DFT results

## Cd5ZnS4Te2 [P3m1]
PET-OMat-S (machine-learned potential) results
second-order elastic constant C44: 14.72 GPa
Hill-averaged Poisson ratio: 0.348
polycrystalline longitudinal sound velocity: 3.661 km s⁻¹
isotropic aggregate VS: 1.765 km s⁻¹
θD^el: 193.9 K

## Pt₄Mn [I4/m, no. 87]
SevenNet-l3i5 (machine-learned potential) results
remark: not the ground state
second-order elastic constant C44: 104.0 GPa
Hill-averaged Poisson ratio: 0.346
polycrystalline longitudinal sound velocity: 4.103 km s⁻¹
isotropic aggregate VS: 1.990 km s⁻¹
θD^el: 269.6 K

## LuSi₂TaO₈ [I4̄m2, no. 119]
PET-OMAD-S (machine-learned potential) results
second-order elastic constant C44: 87.78 GPa
Hill-averaged Poisson ratio: 0.305
polycrystalline longitudinal sound velocity: 7.093 km s⁻¹
isotropic aggregate VS: 3.758 km s⁻¹
θD^el: 564.9 K

## Mg3Hg3S4Se2 [P3m1]
PET-OMAD-S+D3(BJ) (machine-learned potential) results
second-order elastic constant C44: 12.17 GPa
Hill-averaged Poisson ratio: 0.395
polycrystalline longitudinal sound velocity: 3.692 km s⁻¹
isotropic aggregate VS: 1.539 km s⁻¹
θD^el: 179.2 K

## Nb4SiC2P [P-6m2]
PET-OMAD-S (machine-learned potential) results
second-order elastic constant C44: 180.8 GPa
Hill-averaged Poisson ratio: 0.261
polycrystalline longitudinal sound velocity: 7.250 km s⁻¹
isotropic aggregate VS: 4.122 km s⁻¹
θD^el: 572.3 K

## V₃Ta₄ [P6/mmm, no. 191]
HSE results
second-order elastic constant C44: 73.08 GPa
Hill-averaged Poisson ratio: 0.371
polycrystalline longitudinal sound velocity: 4.758 km s⁻¹
isotropic aggregate VS: 2.152 km s⁻¹
θD^el: 286.1 K

## Cd₂Mg₂KSb₃ [R3̄m, no. 166]
PET-OMat-S (machine-learned potential) results
second-order elastic constant C44: 11.11 GPa
Hill-averaged Poisson ratio: 0.275
polycrystalline longitudinal sound velocity: 3.152 km s⁻¹
isotropic aggregate VS: 1.756 km s⁻¹
θD^el: 184.1 K

## In3Al2P4Sb [R3m]
PET-MAD-S 1.6 (machine-learned potential) results
second-order elastic constant C44: 27.60 GPa
Hill-averaged Poisson ratio: 0.294
Vickers hardness HV from an empirical formula: 4.606 GPa
polycrystalline longitudinal sound velocity: 4.983 km s⁻¹
isotropic aggregate VS: 2.690 km s⁻¹
θD^el: 304.2 K

## Ni₂Pd₃Mg [P3̄m1, no. 164]
EAM (force field) results
second-order elastic constant C44: 16.06 GPa
Hill-averaged Poisson ratio: 0.413
polycrystalline longitudinal sound velocity: 4.343 km s⁻¹
isotropic aggregate VS: 1.675 km s⁻¹
θD^el: 229.1 K

## ThHfF₈ [I4̄m2, no. 119]
PET-MAD-S 1.6 (machine-learned potential) results
second-order elastic constant C44: 22.76 GPa
Hill-averaged Poisson ratio: 0.355
polycrystalline longitudinal sound velocity: 3.806 km s⁻¹
isotropic aggregate VS: 1.803 km s⁻¹
θD^el: 252.8 K

## YZnCa₂ [P4mm, no. 99]
PET-OMAD-S (machine-learned potential) results
second-order elastic constant C44: 20.38 GPa
Hill-averaged Poisson ratio: 0.240
polycrystalline longitudinal sound velocity: 4.029 km s⁻¹
isotropic aggregate VS: 2.357 km s⁻¹
θD^el: 250.0 K

## Cd2HgO3 [R-3m]
SevenNet-0 (machine-learned potential) results
second-order elastic constant C44: 5.07 GPa
Hill-averaged Poisson ratio: 0.420

## potassium hexafluoroosmate(V) [R3̄m, no. 166]
SevenNet-l3i5 (machine-learned potential) results
second-order elastic constant C44: 4.79 GPa
Hill-averaged Poisson ratio: 0.402
polycrystalline longitudinal sound velocity: 2.377 km s⁻¹
isotropic aggregate VS: 0.962 km s⁻¹
θD^el: 127.8 K

## RuTiLiP [F4̄3m, no. 216]
GGA-PBEsol results
second-order elastic constant C44: 117.7 GPa
Hill-averaged Poisson ratio: 0.301
polycrystalline longitudinal sound velocity: 6.785 km s⁻¹
isotropic aggregate VS: 3.617 km s⁻¹
θD^el: 519.9 K

## BaSe₂S [P4̄2₁m, no. 113]
PET-OMat-S (machine-learned potential) results
second-order elastic constant C44: 14.54 GPa
Hill-averaged Poisson ratio: 0.298
polycrystalline longitudinal sound velocity: 3.216 km s⁻¹
isotropic aggregate VS: 1.726 km s⁻¹
θD^el: 186.8 K

## Ir₃W₂Nb [P4/mmm, no. 123]
PET-OMat-S (machine-learned potential) results
second-order elastic constant C44: 181.9 GPa
Hill-averaged Poisson ratio: 0.278
polycrystalline longitudinal sound velocity: 5.234 km s⁻¹
isotropic aggregate VS: 2.902 km s⁻¹
θD^el: 385.9 K

## Ag₄NaBr₅ [I4/mmm, no. 139]
PET-OMat-S (machine-learned potential) results
second-order elastic constant C44: 9.02 GPa
Hill-averaged Poisson ratio: 0.368
polycrystalline longitudinal sound velocity: 2.879 km s⁻¹
isotropic aggregate VS: 1.315 km s⁻¹
θD^el: 150.3 K

## Al2NP [P3m1]
LDA results
second-order elastic constant C44: 45.15 GPa
Hill-averaged Poisson ratio: 0.301
Vickers hardness HV from an empirical formula: 8.439 GPa
polycrystalline longitudinal sound velocity: 8.383 km s⁻¹
isotropic aggregate VS: 4.471 km s⁻¹
θD^el: 607.2 K

## TiMg₆O₈ [Fm3̄m, no. 225]
GGA-PBEsol results
second-order elastic constant C44: 120.0 GPa
Hill-averaged Poisson ratio: 0.209
polycrystalline longitudinal sound velocity: 8.874 km s⁻¹
isotropic aggregate VS: 5.381 km s⁻¹
θD^el: 822.4 K

## RuTaP [F4̄3m, no. 216]
GGA-PBEsol results
second-order elastic constant C44: 90.47 GPa
Hill-averaged Poisson ratio: 0.357
polycrystalline longitudinal sound velocity: 5.471 km s⁻¹
isotropic aggregate VS: 2.583 km s⁻¹
θD^el: 342.0 K

## AlCuNb [P4/nmm, no. 129]
MACE-MPA-0 (machine-learned potential) results
second-order elastic constant C44: 45.75 GPa
Hill-averaged Poisson ratio: 0.376
polycrystalline longitudinal sound velocity: 4.956 km s⁻¹
isotropic aggregate VS: 2.207 km s⁻¹
θD^el: 297.2 K

## ZnAg₂GeS₄ [I4̄2m, no. 121]
MACE-MPA-0 (machine-learned potential) results
second-order elastic constant C44: 24.50 GPa
Hill-averaged Poisson ratio: 0.354
polycrystalline longitudinal sound velocity: 4.242 km s⁻¹
isotropic aggregate VS: 2.019 km s⁻¹
θD^el: 240.6 K

## CdGeTeO₆ [P312, no. 149]
SevenNet-l3i5 (machine-learned potential) results
second-order elastic constant C44: 30.64 GPa
Hill-averaged Poisson ratio: 0.315
polycrystalline longitudinal sound velocity: 5.361 km s⁻¹
isotropic aggregate VS: 2.786 km s⁻¹
θD^el: 399.3 K

## B2 YZn
GGA-PBEsol results
second-order elastic constant C44: 46.75 GPa
Hill-averaged Poisson ratio: 0.277
polycrystalline longitudinal sound velocity: 4.360 km s⁻¹
isotropic aggregate VS: 2.420 km s⁻¹
θD^el: 287.3 K
experimental value: C44 47.3 GPa (single crystal, single-crystal measurement), Debye temperature 307 K (from the elastic constants, on a single crystal)